## GeSnTe2 (space group No. 123), +1.5% shear strain between [001] and [110]
HLE17 results
reflectivity R(λ = 589 nm): 68.69 %
refractive index at 589 nm: 3.992
imaginary part of the refractive index at 589 nm: 5.107
refractive index at 193 nm: 1.431
imaginary part of the refractive index at 193 nm: 0.858

## Zn3STe2 (space group No. 156)
PBEsol results
enthalpy of formation: -0.47 eV atom⁻¹

## KRbMnF5 (space group No. 47)
HSE06 results
enthalpy of formation: -2.88 eV atom⁻¹

## C4H9NO2S (space group No. 2)
r2SCAN+D3(BJ) results
remark: doubtful: the cell isn't fully relaxed
enthalpy of formation: -0.44 eV atom⁻¹

## TiAg2Al5 (space group No. 139)
HSE06 results
enthalpy of formation: -0.22 eV atom⁻¹

## LiNbO2 (space group P63/mmc)
HSE06 results
length of lattice vector a: 2.889 Å
unit cell dimension c: 10.41 Å
mass density: 5.817 g cm⁻³
mean nearest-neighbour distance: 2.113 Å
minimum first-shell coordination distance d_min of O: 2.110 Å
first-shell O bond distance (max.): 2.121 Å
lab value: a = 2.9, c = 10.46 Å (experimental value quoted from earlier work)

## CH7N7O4 (space group No. 7), -1% biaxial strain in the (001) plane
PET-OMAD-S+D3(BJ) (machine-learned potential) results
mean atomic volume: 8.8 A^3/atom
lab value: unstrained CH7N7O4 (Pc): volume 9.59 Å³/atom (293 K, diffraction)

## Sr2V2O5 (space group No. 47)
PBEsol results
near-Fermi-level density of states (DOS, window half-width ≈ 0.2 eV): 0.482 states/eV per atom
spin polarization near the Fermi level: 0.47 %
largest local spin magnetic moment μ_spin: 0.325 μB

## K2AgAuS2 (space group No. 12)
PBEsol results
lowest ω_opt(Γ) (< 0 if imaginary): 56.00 cm^-1

## trirutile Ta2VO6
LAK results
remark: not the ground state
net magnetization: 0.33 μB/atom

## Mo2WVSe5Te3 (space group No. 6), at 6 GPa
PBEsol+DMFT results
largest persistent d-electron local moment in the paramagnet: 0.311 μB
largest instantaneous d-electron local moment: 1.864 μB
quasi-particle mass in units of the bare band mass: 1.136

## C20H20F6O4PS12 (space group No. 2), at 1 GPa
rVV10 results
near-Fermi-level density of states (DOS, window half-width ≈ 0.4 eV): 0.065 states/eV per atom

## In4NP2As (space group No. 25)
PET-MAD-S 1.6 (machine-learned potential) results
enthalpy of formation: -0.23 eV atom⁻¹

## As2SSe2 (space group No. 12), at 0.5 GPa
r2SCAN+D4 results
mean atomic volume: 23.2 A^3/atom

## V6C3O (space group No. 146)
PBEsol results
enthalpy of formation: -0.83 eV atom⁻¹

## half-Heusler MgCuSb (space group No. 216), +1.5% biaxial strain in the (001) plane
LAK results
near-Fermi-level density of states (DOS, window half-width ≈ 0.2 eV): 0.127 states/eV per atom
energy relative to the unstrained structure: 2.449 meV per atom
mean biaxial stress (tension positive): 1.476 GPa

## Mg4La2AuAg (space group No. 38), +2.4% biaxial strain in the (010) plane
r²SCAN results
near-Fermi-level density of states (DOS, window half-width ≈ 0.4 eV): 0.640 states/eV per atom
energy relative to the unstrained structure: 4.232 meV per atom
mean biaxial stress (tension positive): 1.081 GPa

## Cs2TeAt6 (space group No. 87), on the lattice of Rb2TeAt6
HSE06 results
computed bandgap energy: 1.42 eV

## Ba2ZrGeO6 (space group No. 123)
HSE12s results
computed bandgap energy: 4.89 eV

## RhPtNiGa (space group No. 216), +2.25% biaxial strain in the (110) plane
HSE06 results
near-Fermi-level density of states (DOS, window half-width ≈ 0.2 eV): 0.330 states/eV per atom
spin polarization near the Fermi level: -60.74 %
largest local spin magnetic moment μ_spin: 0.984 μB

## barium dititanate (space group No. 62), +0.8% uniaxial strain along [010]
r²SCAN results
mean atomic volume: 13.8 A^3/atom
lab value: unstrained BaTi2O5 (C2): volume 12.70 Å³/atom (293 K, diffraction)

## B2 IrAl (space group No. 221)
PET-OMat-S (machine-learned potential) results
polycrystalline shear modulus in the Voigt-Reuss-Hill approximation: 102.5 GPa
Hill-averaged Young's modulus: 267.6 GPa
elastic constant C11: 327.6 GPa
elastic constant C12: 179.2 GPa
elastic constant C44: 127.3 GPa
Voigt-Reuss-Hill Poisson ratio ν_VRH: 0.305

## Sn2Cd6Se6TeS (space group Imm2)
PET-OMat-S (machine-learned potential) results
lowest ω_opt(Γ) (< 0 if imaginary): -37.86 cm^-1

## Nb2Co2GaBi (space group No. 122)
r²SCAN results
remark: doubtful
orientationally averaged effective hole mass (harmonic average): 0.805 m_e

## C22H4F8O2 (space group No. 2), at 4 GPa
PET-MAD-S 1.6+D3(BJ) (machine-learned potential) results
remark: without LO-TO splitting
highest phonon wavenumber at q = 0 (without LO–TO splitting): 3275 cm^-1

## Cr4FeCoAl6 (space group No. 38), on the lattice of FeRu4CoAl6
PBEsol+DMFT results
largest persistent d-electron local moment in the paramagnet: 2.775 μB
largest instantaneous d-electron local moment: 3.149 μB

## NbMo2Pt2Si6 (space group No. 8)
PET-OMat-S (machine-learned potential) results
mean atomic volume: 14.6 A^3/atom

## LiH2I (space group No. 11), +1.5% biaxial strain in the (001) plane
revPBE0 results
computed bandgap energy: 6.66 eV

## AgGa6Sn (space group No. 65), Cmmm order
PBEsol results
mass density: 7.144 g cm⁻³
mean nearest-neighbour distance: 2.863 Å
length of lattice vector a: 6.048 Å
b: 18.40 Å
unit cell dimension c: 8.083 Å

## MgHCl (space group No. 194), +2.25% biaxial strain in the (11-20) plane
PBEsol results
orientationally averaged effective hole mass (harmonic average): 0.776 m_e
energy relative to the unstrained structure: 2.615 meV per atom
mean biaxial stress (tension positive): 1.121 GPa

## InGa4AsPSb3 (space group No. 1)
r²SCAN results
mean atomic volume: 26.8 A^3/atom

## MgTi2C (space group No. 166), +3.6% shear strain between [11-20] and [0001]
vdW-DF-cx results
near-Fermi-level density of states (DOS, window half-width ≈ 0.2 eV): 0.498 states/eV per atom
Fermi velocity averaged over the Fermi surface: 2.799 10⁵ m/s